First-principles data

According to r2SCAN+rVV10, Zn6SeSTe4 in I222 has a mean atomic volume of 23.2 Å3/atom.
According to HISS, AlGa<sub>3</sub>PN<sub>3</sub> in Pm, no. 6 (under uniaxial strain of +0.8% in the [100] direction) has a mean atomic volume of 12.9 Å3/atom.
According to SevenNet-l3i5 (machine-learned potential), Al<sub>3</sub>In<sub>2</sub>N<sub>4</sub>Sb in R3m, no. 160 (remark: doubtful: it relaxed to a cell whose proportions differ from the given one's by over 8%) has a mean atomic volume of 15.4 Å3/atom.
At the r²SCAN level, CuPt<sub>3</sub>Sr<sub>2</sub> in R-3m, no. 166 shows a mean atomic volume of 19.5 Å3/atom.
At the optB88-vdW level, Ni<sub>5</sub>Sb in Cmmm, no. 65 shows a mean atomic volume of 12.4 Å3/atom.
According to r2SCAN+D3(BJ), O1-NiO<sub>2</sub> in P-3m1, no. 164 (under uniaxial strain of +1.5% in the [1-100] direction) has a mean atomic volume of 9.8 Å3/atom.
At the MS-B86bl level, In<sub>4</sub>PN<sub>2</sub>Sb in P-4m2, no. 115 shows a mean atomic volume of 22.4 Å3/atom.
According to PET-OMAD-S (machine-learned potential), Li3Sr3P2Sb in P-62m has a mean atomic volume of 23.1 Å3/atom.
At the HSE level, Ag<sub>3</sub>Co<sub>2</sub> in R-3m, no. 166 (remark: doubtful: it relaxed to a cell whose proportions differ from the given one's by over 8%) shows a mean atomic volume of 16.0 Å3/atom.
According to GGA-PBEsol, Ga3P2Sb in I-4m2 (at 3 GPa) has a mean atomic volume of 21.8 Å3/atom.
At the HSE level, ScCuS2 in P3m1 shows a mean atomic volume of 18.4 Å3/atom. Experiment gives it a volume of 18.40 Å³/atom (diffraction).
According to r²SCAN, rock-salt TiN in Fm-3m has a mean atomic volume of 9.5 Å3/atom. In experiments on it, the volume is 9.49 Å³/atom (diffraction).
At the HSE level, AuNb<sub>2</sub>C in R-3m, no. 166 ((10-10) biaxial strain, ε = +0.5%) shows a mean atomic volume of 14.9 Å3/atom.
At the PET-OMat-S (machine-learned potential) level, InCoPt<sub>2</sub> in P4/mmm, no. 123 shows a mean atomic volume of 15.7 Å3/atom.
According to r2SCAN+rVV10, Ga<sub>3</sub>CuMg<sub>2</sub> in Pmm2, no. 25 has a mean atomic volume of 16.8 Å3/atom.
According to Stillinger-Weber (force field), Cd<sub>2</sub>SSe in P3m1, no. 156 has a mean atomic volume of 26.2 Å3/atom.
According to HSE, NiIrWV in Pmmm, no. 47 has a mean atomic volume of 13.2 Å3/atom.
At the BEEF-vdW level, Bi2Sc2AlN5 in R3m shows a mean atomic volume of 13.2 Å3/atom.
At the HISS+SOC level, Hg<sub>3</sub>Cd<sub>4</sub>S<sub>6</sub>Se in R3m, no. 160 (pressurized to 1 GPa) shows a mean atomic volume of 25.2 Å3/atom.
According to r²SCAN, Sc<sub>6</sub>AsPS<sub>4</sub> in C2/m, no. 12 has a mean atomic volume of 18.4 Å3/atom.
At the r2SCAN-L level, HfSn<sub>2</sub>GeP<sub>4</sub> in Cm, no. 8 shows a mean atomic volume of 26.3 Å3/atom.
At the r²SCAN level, SrMg2PtZn in I4mm shows a mean atomic volume of 22.9 Å3/atom.
At the HSE level, ZnCd<sub>3</sub>SeTe<sub>3</sub> in R3m, no. 160 ((10-10) biaxial strain, ε = -1.5%) shows a mean atomic volume of 31.6 Å3/atom.
At the HSE level, KSeO<sub>2</sub>F in P2<sub>1</sub>/m, no. 11 (under uniaxial strain of +1.6% in the [100] direction) shows a mean atomic volume of 19.6 Å3/atom.
At the AM05 level, Ru<sub>2</sub>Al<sub>3</sub> in P-3m1, no. 164 shows a mean atomic volume of 15.4 Å3/atom.
At the r²SCAN level, Mg<sub>2</sub>BaP<sub>2</sub> in P-3m1, no. 164 shows a mean atomic volume of 25.0 Å3/atom.
At the r2SCAN+SOC level, Ga<sub>2</sub>Hf in P6/mmm, no. 191 shows a mean atomic volume of 17.2 Å3/atom. Experimentally, Ga2Hf (I41/amd) has a volume of 17.36 Å³/atom (diffraction).
At the LDA level, H<sub>5</sub>NCl<sub>2</sub> in Imm2, no. 44 (pressurized to 8 GPa) shows a mean atomic volume of 10.1 Å3/atom.
At the r²SCAN level, PtCoNi2Ge2 in P4mm shows a mean atomic volume of 12.8 Å3/atom.
According to GGA-PBEsol, GeN<sub>3</sub>Cl in P2<sub>1</sub>/m, no. 11 has a mean atomic volume of 16.8 Å3/atom.
According to PET-OMat-S (machine-learned potential), Mg3La3CuAu2Zn3 in Imm2 has a mean atomic volume of 22.3 Å3/atom.
At the LDA level, CdAlAsS in R3m shows a mean atomic volume of 22.8 Å3/atom.